DFT results

CoNi$_3$GeSi$_3$ [Imm2] was studied in MACE-MPA-0 (machine-learned potential), where its average volume per atom equals 11.9 Å3/atom.
BaPb$_2$Ti$_3$O$_9$ [P3m1] was studied in DFT-PBE, where its average volume per atom equals 13.1 Å3/atom.
MgZnO$_2$ [R-3m] was studied in rigid-ion Morse (force field), where its average volume per atom equals 9.3 Å3/atom.
Within PET-OMAD-S (machine-learned potential), InSn [P4/mmm] is found to have an average volume per atom of 26.0 Å3/atom.
KBi$_2$ [I4$_1$/amd] was studied in DFT-PBEsol, where its average volume per atom equals 35.0 Å3/atom.
GeSi3O8 [C2/m] was studied in DFT-PBEsol, where its average volume per atom equals 8.3 Å3/atom.
La2Pt3AuSi4 [Amm2] was studied in DFT-PBEsol, where its average volume per atom equals 18.6 Å3/atom.
Within DFT (r2SCAN), layered LiNbO$_2$ is found to have an average volume per atom of 9.5 Å3/atom. In the lab, LiNbO2 (P63/mmc) shows a volume of 9.66 Å³/atom (diffraction).
Within DFT (r2SCAN), Cd$_4$S$_3$Se [P3m1] is found to have an average volume per atom of 26.3 Å3/atom.
HfNb$_3$O$_8$ [Pmmm] was studied in DFT-PBEsol, where its average volume per atom equals 11.9 Å3/atom.
Within DFT-PBE, CdMg$_2$HgSTe$_3$ [Pmm2] is found to have an average volume per atom of 32.6 Å3/atom.
Within DFT-PBEsol, La2ScAlO6 [R-3] is found to have an average volume per atom of 11.8 Å3/atom.